At the HSE06 hybrid DFT level, K$_4$Sr$_2$SnAs$_4$ [P6$_3$cm, hexagonal] shows a calculated minimum direct band gap of 1.18 eV. According to HSE06 hybrid DFT, K$_2$CuAuCl$_6$ [P2$_1$/c, monoclinic] has a calculated minimum direct band gap of 0.78 eV. At the PBE0 level, LuInF$_6$ [Fm$\bar{3}$m, cubic] shows a calculated minimum direct band gap of 8.87 eV, a crystal density of 4.49 g/cm³ and a signed distance to the hull of all other phases (positive above) of -4 meV/atom. According to r²SCANh, Cu$_8$B$_{24}$S$_{13}$ [P1, triclinic] has a calculated minimum direct band gap of 1.94 eV and a crystal density of 3.49 g/cm³. At the HSE06 hybrid DFT level, TlAlCrF$_7$ [P$\bar{1}$, triclinic] shows a calculated minimum direct band gap of 4.86 eV. At the r²SCAN+U+rVV10 level, LiTl$_2$FeCl$_6$ [P$\bar{3}$m1, trigonal] shows a calculated minimum direct band gap of 2.32 eV. According to r²SCAN+rVV10, Cs$_2$KCdCl$_5$ [Pmc2$_1$, orthorhombic] has a calculated minimum direct band gap of 3.86 eV. At the r²SCAN+U level, Ti$_5$O$_9$ [P4/m, tetragonal] shows a calculated minimum direct band gap of 0.48 eV. At the DFT (PBE) level, ScSbO$_4$ [I4$_1$md, tetragonal] shows a calculated minimum direct band gap of 1.14 eV. According to r2SCAN meta-GGA, β-NiB$_4$O$_7$ has a calculated minimum direct band gap of 2.41 eV. At the r²SCANh level, ZnHfTeO$_6$ [P321, trigonal] shows a calculated minimum direct band gap of 4.94 eV, a calculated band-gap energy (incl. SOC) of 4.88 eV, a crystal density of 7.52 g/cm³ and a signed distance to the hull of all other phases (positive above) of -40 meV/atom. At the r²SCAN+rVV10 level, ZrNBr [P$\bar{3}$m1, trigonal] shows a calculated minimum direct band gap of 2.28 eV. According to HSE06 hybrid DFT, RbTiPS$_5$ [C2/m, monoclinic] has a calculated minimum direct band gap of 2.28 eV. According to r2SCAN meta-GGA, Sr$_2$Sb [P4/nmm, tetragonal] has a calculated minimum direct band gap of 0.53 eV. According to r²SCAN+U, Fe$_3$Ti$_5$O$_{12}$ [P1, triclinic] has a calculated minimum direct band gap of 0.79 eV. At the HSE06 hybrid DFT level, KHTeOF4 [P21] shows a calculated minimum direct band gap of 6.97 eV. According to HSE06 hybrid DFT, PbCdInF$_7$ [Cm, monoclinic] has a calculated minimum direct band gap of 6.19 eV, a crystal density of 5.84 g/cm³ and a signed distance to the hull of all other phases (positive above) of 40 meV/atom. At the r²SCAN+U level, KBaTiOsO$_6$ [P4/nmm, tetragonal] shows a calculated minimum direct band gap of 0.08 eV. According to HSE06 hybrid DFT, BiSI [F$\bar{4}$3m, cubic] has a calculated minimum direct band gap of 2.79 eV. When BiSI (Pnma) is measured, the smallest direct gap is 1.63 eV (room-temperature photoluminescence peak). According to HSE06 hybrid DFT, K2NiO2 [Immm] has a calculated minimum direct band gap of 4.01 eV. At the HSE06 hybrid DFT level, LiLa$_5$S$_8$ [I$\bar{4}$, tetragonal] shows a calculated minimum direct band gap of 2.77 eV. According to HSE06 hybrid DFT, Na$_3$MgAsS [P2$_1$/m, monoclinic] has a calculated minimum direct band gap of 1.68 eV. According to r²SCAN+rVV10, SrMnTeO6 [P312] has a calculated minimum direct band gap of 2.94 eV. According to HSE06 hybrid DFT, half-Heusler HfCoAs has a calculated minimum direct band gap of 2.35 eV. According to HSE06 hybrid DFT, Ni2FeSbO6 [R3] has a calculated minimum direct band gap of 3.53 eV and a crystal density of 6.20 g/cm³. At the HSE06 hybrid DFT level, Ra$_2$BaWO$_6$ [Fm$\bar{3}$m, cubic] shows a calculated minimum direct band gap of 4.13 eV, a crystal density of 8.20 g/cm³ and a signed distance to the hull of all other phases (positive above) of 14 meV/atom. According to HSE06 hybrid DFT, Cs$_3$TaS$_4$ [I$\bar{4}$3m, cubic] has a calculated minimum direct band gap of 3.68 eV. At the r²SCAN+U level, LiCo$_3$O$_5$ [P$\bar{1}$, triclinic] shows a calculated minimum direct band gap of 0.85 eV. At the HSE06 hybrid DFT level, RbY$_2$F$_7$ [Cmmm, orthorhombic] shows a calculated minimum direct band gap of 8.77 eV, a crystal density of 3.78 g/cm³ and a signed distance to the hull of all other phases (positive above) of -2 meV/atom. At the HSE06 hybrid DFT level, CaCuAs [P63/mmc] shows a calculated minimum direct band gap of 1.28 eV. At the DFT (PBE) level, LuOBr [P4/nmm, tetragonal] shows a calculated minimum direct band gap of 4.31 eV. According to HSE06 hybrid DFT, KTaO3 [Pm-3m] has a calculated minimum direct band gap of 4.24 eV, a calculated band-gap energy (incl. SOC) of 3.45 eV, a crystal density of 7.03 g/cm³ and a signed distance to the hull of all other phases (positive above) of -65 meV/atom. In the lab, it shows a smallest direct gap of 4.35 eV (single crystal, spectroscopic ellipsometry), a band gap of 3.5 eV (perovskite) and a density of 7.012 g/cm³ (cubic perovskite).